Computed values

1. Cs2SnCdI6 (P4/m), +0.75% biaxial strain in the (100) plane: PBE lattice constant c 6.401 Å, density 4.496 g/cm³, mean distance to the nearest neighbour 3.249 Å, shortest distance from Sn to its first shell of neighbours 3.165 Å, longest distance from Sn to its first shell of neighbours 3.200 Å, strain normal to the (100) plane -0.821 %
2. MgZnSn2O6 (R3), +2% biaxial strain in the (11-20) plane: PBE lattice constant c 14.59 Å, density 5.799 g/cm³, mean distance to the nearest neighbour 2.063 Å, shortest distance from Zn to its first shell of neighbours 2.046 Å, longest distance from Zn to its first shell of neighbours 2.086 Å, strain normal to the (11-20) plane -1.485 %
3. TiWTe4 (P-6m2): rev-vdW-DF2 (remark: doubtful) lattice constant c 13.87 Å
4. KYS2 (R-3m), +1.5% uniaxial strain along [11-20]: r²SCAN lattice constant c 21.87 Å, density 3.059 g/cm³, mean distance to the nearest neighbour 2.867 Å, shortest distance from K to its first shell of neighbours 3.190 Å, longest distance from K to its first shell of neighbours 3.199 Å, mean transverse strain -0.368 %; vs experiment: unstrained KYS2 (NaFeO2 type, R-3m): a = 4.022, c = 21.856 Å
5. RuCo2NiSi8 (R3m), -3% uniaxial strain along [1-100]: PBE lattice constant c 38.85 Å, density 5.197 g/cm³, mean distance to the nearest neighbour 2.306 Å, shortest distance from Ni to its first shell of neighbours 2.319 Å, longest distance from Ni to its first shell of neighbours 2.380 Å, mean transverse strain 1.105 %
6. beta-Si3N4 (P63/m), +1.2% uniaxial strain along [11-20]: PBEsol lattice constant c 2.907 Å, density 3.159 g/cm³, mean distance to the nearest neighbour 1.739 Å, shortest distance from N to its first shell of neighbours 1.735 Å, longest distance from N to its first shell of neighbours 1.748 Å, mean transverse strain -0.328 %; vs experiment: unstrained Si3N4 (P63/m): a = 7.607, c = 2.911 Å; unstrained Si3N4 (β, P63/m): density 3.1 g/cm³ (ceramic, hot-pressed)
7. Nb5N6 (P63/mcm), +1.2% uniaxial strain along [11-20]: PBEsol lattice constant c 10.28 Å, density 7.563 g/cm³, mean distance to the nearest neighbour 2.136 Å, shortest distance from Nb to its first shell of neighbours 2.123 Å, longest distance from Nb to its first shell of neighbours 2.191 Å, mean transverse strain -0.302 %; vs experiment: unstrained Nb5N6 (P63/mcm): a = 5.193, c = 10.38 Å (diffraction)
8. NiAgIn3 (P3m1), +1% biaxial strain in the (10-10) plane: PBE lattice constant c 5.601 Å, density 8.096 g/cm³, mean distance to the nearest neighbour 2.754 Å, shortest distance from Ni to its first shell of neighbours 2.703 Å, longest distance from Ni to its first shell of neighbours 3.147 Å, strain normal to the (10-10) plane -0.937 %